DFT results

r2SCAN meta-GGA gives Ca$_3$SiO (space group #62) an average volume per atom of 20.7 A^3/atom. When it is measured, the volume is 20.98 Å³/atom (diffraction).
r2SCAN meta-GGA gives TaW (space group Imma) a current spin polarization (I$_{maj}$ − I$_{min}$)/(I$_{maj}$ + I$_{min}$) of 0.00 %, an ω$_p$,min over all directions of 5.43 eV, an ω$_p$ (maximum over directions) of 7.17 eV, a ρ$_{0λ}$ of 8.2 10⁻¹⁶ Ω m², a resistivity × electron MFP, best axis of 6.8 10⁻¹⁶ Ω m² and a resistivity × electron MFP, worst axis of 11.0 10⁻¹⁶ Ω m².
r2SCAN+rVV10 gives the CdTiSnS$_4$Cl$_2$(11$\bar{2}$0) surface (space group #156) a surface energy per unit area of 0.59 J m⁻².
r2SCAN+rVV10 gives LiGa3SnP4 (space group P63mc) a LTC in the direction of easiest heat flow at 300 K from the phonon Boltzmann equation at the r2SCAN level of 21.14 W/m-K.
r2SCAN meta-GGA predicts that hafnium aluminum carbide (Hf$_3$Al$_3$C) (space group #227) has a volumetric mass density of 9.10 g/cc, an energy above the convex hull of competing phases of 84 meV per atom, a cohesive energy per atom of 5.94 eV atom⁻¹ and a total DOS at the Fermi energy of 0.66 per eV per atom.
ensemble Monte Carlo (on r2SCAN's valleys corrected by HSE06) gives wurtzite GaP (space group P63mc) a (v$_{peak}$ − v$_d$(2E_peak))/v$_{peak}$ for electrons of 8 %, a peak drift velocity v$_p$ of electrons of 1.01 10⁷ cm/s, a field required for 90% of maximum electron velocity of 90 kV/cm, an electron mobility parallel to the electric field (Monte Carlo) of 1100 cm²/Vs, an average electron energy at 20 kV/cm of 0.115 eV and an average electron velocity over the first 50 nm at 20 kV/cm of 0.63 10⁷ cm/s.
r2SCAN meta-GGA gives Li2Ba4SrGa2P4H2S2 (space group Pc) a shear modulus of 30 GPa and a modulus of elasticity in tension of 74 GPa.
r2SCAN meta-GGA predicts that scandium aluminum nitride (Sc$_6$Al$_2$N) (space group #225) (remark: the magnetic order is undecided) has a largest atom-resolved magnetic moment of 0.06 μB, a μ$_{0M}$ of 0.06 T, an unsigned degree of spin polarisation at E$_F$ of 2 % and an E(lowest non-FM order) − E(FM) of 1 meV per magnetic atom.
Boltzmann equation in the hybrid HSE06 predicts that Al$_2$GeO$_5$ (space group #15) (temperature: 300) has an average lattice thermal conductivity at 300 K from the Boltzmann transport equation (HSE06) of 15.76 W/m-K, a HSE06 lattice thermal conductivity along the least conductive direction at 300 K of 14.9 W/m-K, a κ$_L$,max/κ$_L$,min at 300 K (HSE06, BTE) of 1.17, a mean ratio of phonon linewidth to phonon frequency at 300 K from the Boltzmann equation with HSE06 force constants of 1.11 % and a κ$_C$/(κ$_P$ + κ$_C$) at 300 K (phonon BTE, HSE06) of 3.74 %.
r2SCAN+D4 gives Li$_2$TeO$_3$ (space group #2) an average volume per atom of 13.3 A^3/atom. In experiments on Li2TeO3 (C2/m), the volume is 27.53 Å³/atom (diffraction).
OFR2 predicts that CoNi2 (space group Immm) has an average volume per atom of 10.4 A^3/atom.
r2SCAN meta-GGA predicts that the (114) surface of Mo5GeB2 (space group I4/mcm) has a surface energy per unit area of 2.66 J m⁻².
r2SCAN+rVV10 gives HgGa2Si6Se2 (space group P-3m1) a net magnetization of 0.00 Bohr magnetons per atom.
HSE06 hybrid DFT predicts that BaLa$_7$Y$_7$HfO$_{24}$ (space group #1) has a bandgap calculated with spin–orbit coupling (SOC) of 6.20 eV.
r2SCAN, Reuss's bound at 300 K gives sodium nitride (NaN$_3$) (space group #58) a r2SCAN-calculated K$_{Reuss}$ at 300 K of 22.6 GPa. In experiments on NaN3 (C2/m), the bulk modulus is 17.56 GPa (equation of state).
GGA-PBEsol gives niobium carbide (NbC$_8$) (space group #191) a volumetric mass density of 3.85 g/cc, an energy above the convex hull of competing phases of 443 meV per atom and a total DOS at the Fermi energy of 0.34 per eV per atom.
Boltzmann transport with scattering in proportion to the density of states (r2SCAN's bands fitted to HSE06's, with spin-orbit coupling) gives Zr7I6Br8 (space group R3) (temperature: 900, bands: hse06, doping: 19) a S (n$_e$ = 10¹⁹ cm⁻³, T = 900 K, τ⁻¹ ∝ DOS) of -463 μV K⁻¹ and a S (p = 10¹⁹ cm⁻³, T = 900 K, 1/τ ∝ DOS) of 399 μV K⁻¹.
HSE06 hybrid DFT gives AgGeSbO$_5$ (space group #33) a computed energy band gap of 2.84 eV.
r2SCAN meta-GGA gives iridium platinum antimonide (IrPtSb$_3$) (space group #148) an average volume per atom of 22.6 A^3/atom.
r2SCAN+U gives magnesium nickel oxide (Mg$_2$Ni$_3$O$_8$) (space group #12) a formation energy of -1.46 eV atom⁻¹.
r2SCAN+rVV10 gives the (112) surface of NaCaIn4N4 (space group P2/m) a surface energy per unit area of 0.89 J m⁻².
r2SCAN+rVV10 gives CuNOF$_4$ (space group #11) a largest atom-resolved magnetic moment of 1.10 μB, a μ$_{0M}$ of 0.00 T and an E(lowest non-FM order) − E(FM) of -288 meV per magnetic atom.
r2SCAN meta-GGA gives copper hafnium tantalum oxide (Cu$_3$HfTa$_3$O$_{11}$) (space group #15) a net magnetization of 0.00 Bohr magnetons per atom.
r2SCAN, harmonic gives molybdenum beryllium carbide (MoBe$_4$C$_3$) (space group #194) (element: Mo) an RMS displacement of Mo along one axis at 298 K (r2SCAN) of 0.039 Å.